Computed values

Crystal & Symmetry & Case & Method & Result & experimental value \\
\hline
orthorhombic MnO & Pbca & - & DFT-HSE06 & calculated smallest direct band-gap energy E_g,dir 2.03 eV; density 4.26 g/cc; E_compound − E_competing phases 28 meV/atom & MnO (Fm-3m): density 5.43 g/cm³ (293 K) \\
hexagonal FeReN2 & P63/mmc & - & DFT-r2SCAN & mean atomic volume 9.6 Å^3/atom & - \\
RbNi2Te2 & I4/mmm & - & r²SCAN+rVV10 & mean atomic volume 24.5 Å^3/atom & - \\
LiBi2GaO4F2 & P2/c & - & DFT-HSE06 & mean atomic volume 13.4 Å^3/atom & - \\
tetragonal Cs2PbSnTe4 & I-42m & - & r²SCAN+rVV10 & density 5.60 g/cc; E_compound − E_competing phases 13 meV/atom; cohesive energy 3.04 eV atom⁻¹ & - \\
CaNb2N4 & P2/c & element: N & PBEsol, harmonic & lowest non-acoustic phonon frequency at Γ using the PBEsol functional (negative values denote imaginary modes) 40 1/cm; highest zone-centre vibrational frequency in PBEsol neglecting LO–TO splitting 747 1/cm; PBEsol-calculated frequency of the lowest-lying cell-doubling phonon (negative for an unstable mode) -49 1/cm; largest imaginary phonon frequency from PBEsol (shown as negative, 0 if none) -49 1/cm; highest phonon frequency calculated with PBEsol 768 1/cm & - \\
rhombohedral Cs3GdCu2S4 & R-3m & - & DFT-r2SCAN & density 4.97 g/cc; E_compound − E_competing phases 56 meV/atom; cohesive energy 3.88 eV atom⁻¹ & - \\
MnCrO4 & Cmcm & - & DFT-PBE & magnetic moment 0.00 μ_B/atom & Mn0.5Cr0.5O2 (alloy, orthorhombically distorted rutile, CaCl2 type, Pnnm): saturation moment per atom 0.107 μB \\
monoclinic CsRuSe2 & C2/c & - & DFT-r2SCAN & magnetic moment 0.00 μ_B/atom & - \\
tetragonal RbTl2F7 & I4/mmm & - & DFT-HSE06 & calculated E_gap 3.28 eV & - \\
tetragonal Ge2V3O10 & P42/mnm & - & r²SCAN+U & E_form -2.24 eV atom⁻¹ & - \\
orthorhombic LuAsO3 & Pnma & - & r²SCAN+rVV10 & E_form -2.61 eV atom⁻¹ & - \\
monoclinic BaCuMnO3 & C2/c & - & DFT-r2SCAN & current spin polarization P (maximized over direction) 0.0 %; max. AM spin splitting 0.00 eV; mean altermagnetic spin-splitting energy ⟨ΔE⟩ 0.000 eV; energy gain of the most stable altermagnetic configuration over the lowest non-altermagnetic one -7.8 meV per magnetic atom & - \\
tetragonal CsMnBi & P4/nmm & - & DFT-r2SCAN & maximum local magnetic moment 4.40 μB; magnetization 0.00 T; FM stabilisation energy against the most favourable competing order -188 meV per magnetic atom & ordered moment 4.33 μB (for Mn, at 8.5 K, by neutron diffraction, on a powder) \\
orthorhombic BaAu2O4 & Cmmm & - & DFT-HSE06 & E_form -0.95 eV atom⁻¹ & - \\
Sc2CoNi & Fm-3m & - & DFT-PBE & calculated E_gap 0.00 eV & - \\
hexagonal Tl3(CO3)F & P63/m & - & DFT-HSE06 & calculated E_gap 3.57 eV & - \\
orthorhombic Li5CoCl8 & Immm & - & r²SCAN+U & mean atomic volume 19.0 Å^3/atom & - \\
CsCuS & Pnma & - & DFT-PBE & density 3.43 g/cc; E_compound − E_competing phases -28 meV/atom; cohesive energy 3.21 eV atom⁻¹ & - \\
hexagonal Sc3Al & P63/mmc & - & DFT-r2SCAN & compression modulus 69 GPa & - \\
monoclinic BaNi2TeO8 & C2/m & spin-unpolarized & r²SCAN+U & mean atomic volume 14.0 Å^3/atom & - \\
rhombohedral CrMoO3 & R3c & - & r²SCAN+U & stabilisation of the most favourable collinear or non-collinear magnetic structure with respect to FM 87 meV per magnetic atom & - \\
infinite-layer SrFeO2 & - & double counting: following, kelvin: 600 & PBEsol+DMFT at 600 K & magnetic-ion share of the DOS at whichever edge of that gap has the smaller share 74 % & - \\
orthorhombic CsPbBr3 & Pnma & - & DD-RSH-CAM with spin-orbit coupling & calculated lowest direct band-to-band transition energy minus band gap in DD-RSH-CAM 0.00 eV & - \\
triclinic PdBrCl & P-1 & - & r²SCAN+rVV10 & E_compound − E_competing phases 38 meV/atom & - \\
monoclinic Cs2PdO2 & C2/m & - & a learned potential, on a structure that the potential relaxed and DFT didn't & equilibrium volume V_0 from ML force field relaxation only (no DFT relaxation) 20.63 Å^3/atom; MLFF formation energy E_form of the MLFF-optimised structure without DFT re-optimisation -1.066 eV atom⁻¹; ML-potential decomposition energy (negative if stable, structure relaxed by the potential and not by DFT) 40 meV/atom & - \\
trigonal Ag2NiO2 & P-31m & - & DFT-r2SCAN & magnetic moment 0.00 μ_B/atom & - \\
monoclinic ZrNI & P21/m & - & DFT-HSE06 & calculated smallest direct band-gap energy E_g,dir 2.70 eV & - \\
tetragonal NaAgAl2S4 & I-4 & - & HSEsol & calculated E_gap 3.52 eV & - \\
CrVCl4 & C2/c & - & r²SCAN+U+rVV10 & mean atomic volume 22.3 Å^3/atom & - \\
monoclinic BiUO4 & C2/c & - & DFT-r2SCAN & calculated E_gap 0.81 eV & - \\
orthorhombic CaYMnGe2 & Cmcm & - & DFT-r2SCAN & mean atomic volume 21.9 Å^3/atom & - \\